DFT results

Crystal & Space group & Method & Formation energy from the elements [eV atom⁻¹] & measured \\
\hline
Heusler GaTiNi2 & - & revPBE+D3 & -0.61 & formation enthalpy = -170 kJ/mol (298 K, direct reaction calorimetry) \\
otavite (CdCO3) & R-3c & rev-vdW-DF2 & -1.45 & formation enthalpy = -750.6 kJ/mol \\
clathrate-I Au3Ba4Ge20 & - & optB86b-vdW & -0.36 & - \\
half-Heusler BiPdGd & - & r2SCAN+rVV10, corrected for spin-orbit coupling & -0.99 & - \\
Zr5Ge3 & P63/mcm & revTPSS & -0.94 & - \\
Th2S3 & Pnma & DFT-r2SCAN & -2.23 & formation enthalpy = -262 kcal/mol, or -2.272 eV/atom (298 K) \\
AlNaGe & P4/nmm & vdW-DF-cx & -0.21 & - \\
fluorite CdF2 & - & DFT-r2SCAN & -2.50 & formation enthalpy = -700 kJ/mol (298 K, thermochemical tables) \\